VPt3 (Pm-3m), on the lattice of VZn3 / DFT (PBEsol) / total magnetic moment per atom: 0.32 Bohr magnetons per atom; vs lab value: unstrained VPt3 (Pm-3m): saturation moment per atom = 0.025 μB (4.2 K, high-field magnetization to 150 kOe)
double perovskite Ba2MgWO6 (Fm-3m) / SCAN / calculated direct band gap: 3.334 eV
Pd4GeSi (P-6m2) / PET-OMat-S (machine-learned potential) (remark: without LO-TO splitting) / ω_max(Γ): 288 cm^-1
InScMn2O6 (P-3m1) / MACE-MPA-0 (machine-learned potential) / B_0: 162 GPa